NiIrAlGe2 in P4mm | r2SCAN | cell volume per atom: 14.7 Å³/atom
Al1 Cu2 Mo4 O16 Tl3 in I4̄2d, tetragonal | r²SCAN+U | cell volume per atom: 15.9 Å³/atom
orthorhombic BaNb₂O₆ in C222₁, orthorhombic | r2SCAN | cell volume per atom: 13.8 Å³/atom [measured: volume 13.76 Å³/atom (diffraction)]
H1 Nb4 Re2 V2 in Imm2, orthorhombic, non-spin-polarized | r2SCAN | cell volume per atom: 14.6 Å³/atom
Ba2 O6 Os1 in I4/m, tetragonal, non-spin-polarized | r2SCAN | cell volume per atom: 15.6 Å³/atom
K2SrBr4 in Pbam | r2SCAN | cell volume per atom: 36.8 Å³/atom
O10 S1 Sr11 in R3̄m, rhombohedral | r2SCAN | cell volume per atom: 18.0 Å³/atom
NiCuAl3 in P-3m1 | r2SCAN | cell volume per atom: 14.0 Å³/atom
Ga2 Li5 Sb1 Se8 in P4̄2m, tetragonal | r²SCAN+rVV10 | cell volume per atom: 23.5 Å³/atom
Al1 F12 Li1 Sn2 in P1̄, triclinic | r2SCAN | cell volume per atom: 12.4 Å³/atom
Al1 In2 N3 in I4̄m2, tetragonal | r²SCAN+rVV10 | cell volume per atom: 13.6 Å³/atom
N1 O3 Ta1 Ti3 in Amm2, orthorhombic | r2SCAN | cell volume per atom: 10.5 Å³/atom
Be8 Pt1 Te32 Zn23 in P4̄2m, tetragonal | HSEsol | cell volume per atom: 26.2 Å³/atom
Ni3 O8 Zn2 in C2/m, monoclinic | r²SCAN+U | cell volume per atom: 9.7 Å³/atom
Pd1 Ta3 in P4/nmm, tetragonal | r2SCAN | cell volume per atom: 17.2 Å³/atom
Cu1 O5 V2 in P1, triclinic | r2SCAN | cell volume per atom: 11.2 Å³/atom
Br8 Na1 Pd8 Se4 in P4̄m2, tetragonal | r2SCAN | cell volume per atom: 26.1 Å³/atom
Cs1 Cu2 O4 Rb1 Ti1 in Ima2, orthorhombic | r²SCAN+rVV10 | cell volume per atom: 18.0 Å³/atom
Ga1 Mo1 O2 in P2/c, monoclinic | r2SCAN | cell volume per atom: 11.5 Å³/atom
B2 La1 Os2 in Fddd, orthorhombic | r²SCAN+rVV10 | cell volume per atom: 15.3 Å³/atom
Sm3SbO7 in Cmcm | r2SCAN | cell volume per atom: 14.0 Å³/atom
F1 Ir1 La8 Nb8 O47 Ti7 in P1, triclinic | r²SCANh | cell volume per atom: 12.6 Å³/atom
O7 Sn2 Ta2 in I4̄2d, tetragonal | HSE06 | cell volume per atom: 13.7 Å³/atom [measured: O7 Sn2 Ta2 (Fd-3m): volume 13.04 Å³/atom (diffraction)]
Be2 F7 Y1 in Pa3̄, cubic | PBEsol | cell volume per atom: 16.7 Å³/atom